Calculations on CdBe₃S₄ (P4̄3m) with HSE06 hybrid DFT yield a volume of 16.8 Å³/atom.
Calculations on WHg₃N₄ (I4̄2m) (-2% [001] uniaxial strain) with MACE-MPA-0 (machine-learned potential) yield a volume of 16.5 Å³/atom.
Calculations on WTiSi₄ (P4/nmm) with MACE-MPA-0 (machine-learned potential) yield a volume of 13.6 Å³/atom.
Calculations on Rh2Zn3Pt3 (C222) with r2SCAN meta-GGA yield a volume of 14.2 Å³/atom.
With r2SCAN meta-GGA, we obtain for K2Ag2TiS4 (P1) a volume of 25.3 Å³/atom.
With r2SCAN+D3(BJ), we obtain for Sn₃TiS₈ (P3m1) (-2% [11̄00] uniaxial strain) a volume of 21.9 Å³/atom.
With DFT (PBEsol), we obtain for CoCu4In (F-43m) (+1.6% biaxial strain in the (001) plane) a volume of 13.0 Å³/atom.
Calculations on C₃₂H₃₄N₂O₂S₂ (P1̄) with PET-OMat-S+D3(BJ) (machine-learned potential) yield a volume of 9.1 Å³/atom. Measurements on C32H34N2O2S2 (P-1) find a volume of 9.44 Å³/atom (173 K, diffraction).
With r2SCAN+D3(BJ), we obtain for C12H16CdN2O8 (C2/m) (at 6 GPa) a volume of 7.8 Å³/atom. As measured, C12H16CdN2O8 (C2/m) at ambient pressure has a volume of 9.86 Å³/atom (293 K, diffraction).
With CAM-B3LYP, we obtain for LiSe (P6₃/mmc) a volume of 19.7 Å³/atom.
With DFT (PBEsol), we obtain for ε-Ti2N (P42/mnm) (+2.4% biaxial strain in the (100) plane) a volume of 12.4 Å³/atom. Experiment gives unstrained Ti2N (P42/mnm) a volume of 12.37 Å³/atom (diffraction).
With r2SCAN meta-GGA, we obtain for pyrite platinum diphosphide a volume of 15.6 Å³/atom. Experimentally, it has a volume of 15.40 Å³/atom (diffraction).
With r2SCAN meta-GGA, we obtain for Pd₂Ge (P4/nmm) a volume of 15.5 Å³/atom.
With DFT (PBEsol), we obtain for B₂Al₃N₃P₂ (R3m) a volume of 11.2 Å³/atom.
Calculations on CoAuO₂ (P6₃/mmc) (-0.75% [0001] uniaxial strain) with PET-OMat-S (machine-learned potential) yield a volume of 11.2 Å³/atom.
With r2SCAN+D3(BJ), we obtain for C2H6N10S2 (P-1) a volume of 10.4 Å³/atom.